How well do first-principles methods describe tetragonal spinel LiZnNbO4?

Static dielectric constant. In the lab it is 15.6 (powder, microwave dielectric measurement) and 14.6 (powder, microwave resonance at 8.7 GHz). Calculations give 16.2 with PBE0, 20.8 with BLYP, 18.6 with GGA-PBE, 16.2 with DFT-LDA, 16 with r²SCAN+D4, 15.8 with r²SCAN+D3, 18 with B3LYP, 17.3 with PBE+D3, 16.2 with r²SCAN, 15.2 with HSE06+D3, 16.3 with HSE, 15.7 with r²SCANh, 15 with r²SCAN0 and 17 with GGA-PBEsol.

Lattice constant c. In the lab it is 8.401 Å (spinel-type, tetragonal, powder), 8.403 Å (spinel), 8.382 Å (293 K, diffraction) and 8.427 Å (tetragonally distorted spinel). Calculations give 8.464 Å with GGA-PBE, 8.302 Å with HSEsol, 8.38 Å with PBE0, 8.464 Å with B3LYP, 8.289 Å with HSE06+D3, 8.372 Å with PBE+D3, 8.343 Å with r²SCANh, 8.342 Å with GGA-PBEsol, 8.356 Å with revPBE+D3, 8.555 Å with BLYP, 8.237 Å with DFT-LDA, 8.384 Å with HSE, 8.356 Å with r²SCAN and 8.567 Å with RPBE.

Highest zone-center phonon (calculated without LO-TO splitting). Experiment gives 816.1 cm⁻¹ (powder, Raman at room temperature). Calculations give 810 cm⁻¹ with r²SCAN and 828 cm⁻¹ with r²SCANh.

Lattice constant a. Experiment gives 6.098 Å (tetragonally distorted spinel) and 6.08 Å (diffraction). Calculations give 6.094 Å with GGA-PBE, 6.06 Å with GGA-PBEsol, 6.128 Å with B3LYP, 6.063 Å with r²SCANh, 6.078 Å with HSE, 6.075 Å with r²SCAN, 6.05 Å with r²SCAN+D3, 5.986 Å with DFT-LDA, 6.083 Å with PBE+D3, 6.076 Å with PBE0, 6.081 Å with revPBE+D3, 6.02 Å with HSE06+D3, 6.026 Å with HSEsol and 6.043 Å with r²SCAN0.

Volume. Experiment gives 11.09 Å³/atom (diffraction) and 11.07 Å³/atom (293 K, diffraction). Calculations give 11.03 Å³/atom with revPBE+D3, 10.94 Å³/atom with GGA-PBEsol, 10.92 Å³/atom with r²SCAN+D4, 11.35 Å³/atom with B3LYP, 11.06 Å³/atom with PBE+D3, 11.38 Å³/atom with GGA-PBE, 11.55 Å³/atom with SevenNet-l3i5 (machine-learned potential), 10.86 Å³/atom with r²SCAN0, 10.9 Å³/atom with r²SCAN+rVV10, 11.05 Å³/atom with PBE0, 10.95 Å³/atom with r²SCANh, 11.06 Å³/atom with HSE, 11.01 Å³/atom with r²SCAN and 10.54 Å³/atom with DFT-LDA.